ThCr2Si2-type LaCo2Si2 (I4/mmm) by r²SCAN → volume 16.2 Å^3/atom; vs observed: volume = 16.27 Å³/atom (diffraction)
Li2YS3 (P-1) by r²SCAN → volume 19.8 Å^3/atom
Na4MgSi2Se6 (C2) by r²SCAN → volume 23.6 Å^3/atom
Ti4MoC4 (I4/m) by r²SCAN → volume 11.2 Å^3/atom
InAsS4 (I-4) by r²SCAN → volume 26.5 Å^3/atom
alpha-PbO2-type calcium dichloride by r²SCAN → volume 27.8 Å^3/atom; vs observed: CaCl2 (Pnnm): volume = 28.09 Å³/atom (diffraction)
Ti3Ir3Al2 (R3m) by GGA-PBEsol → volume 14.3 Å^3/atom
Na4Mn2O5 (Fddd) by r²SCAN → volume 11.8 Å^3/atom; vs observed: volume = 12.05 Å³/atom (diffraction)
Be2TeSe (I-42d) by r2SCAN+rVV10 → volume 19.6 Å^3/atom
LiAg4F5 (P3m1) by r²SCAN → volume 13.5 Å^3/atom
CuMg2AlSe4 (I-42m) by r²SCAN → volume 23.8 Å^3/atom
calcium scandium oxide (Pnma) by SCAN → volume 11.7 Å^3/atom; vs observed: volume = 12.20 Å³/atom (diffraction)
La2Co2O3Se2 (I4/mmm) by r²SCAN → volume 17.0 Å^3/atom; vs observed: volume = 16.73 Å³/atom (10 K, diffraction)
BaPb2As2 (R-3m) by rev-vdW-DF2 → volume 32.1 Å^3/atom
AgAu7Al2 (I4/mmm) by r²SCAN → volume 18.0 Å^3/atom
ScMg2Sn (P4/mmm) by r²SCAN → volume 21.6 Å^3/atom
Fe8N (I4/mmm) by r²SCAN → volume 11.2 Å^3/atom
RuSi4P4 (P1) by r²SCAN → volume 16.8 Å^3/atom
rock-salt-derived Mg2NbN3 (C2/m) by r²SCAN → volume 10.4 Å^3/atom
YCoGa3Ge (I4/mmm) by r²SCAN → volume 16.9 Å^3/atom
SrCa3O4 (Cmmm) by r2SCANh → volume 14.6 Å^3/atom
CuIn3Sb2Te2 (P-4m2) by r²SCAN → volume 32.8 Å^3/atom
wurtzite beryllium selenide by r²SCAN → volume 17.2 Å^3/atom
MgSc2Te4 (Fd-3m) by r2SCAN+rVV10 → volume 31.3 Å^3/atom
BaCu4S3 (Pnma) by r²SCAN → volume 18.3 Å^3/atom; vs observed: volume = 18.03 Å³/atom (diffraction)
CaNbO4 (P-1) by HSEsol → volume 13.8 Å^3/atom
CaLaMgTaO6 (Pc) by r²SCAN → volume 12.3 Å^3/atom
full-Heusler Li2TlBi by r²SCAN → volume 22.9 Å^3/atom
AsSCl (P2_1/c) by r2SCAN+rVV10 → volume 24.7 Å^3/atom
Ti2NbMo2 (R-3m) by r²SCAN → volume 16.4 Å^3/atom
BaCu3S3 (Pm-3n) by r2SCAN+rVV10 → volume 19.0 Å^3/atom
Ca4CdS5 (R3m) by HSE → volume 30.0 Å^3/atom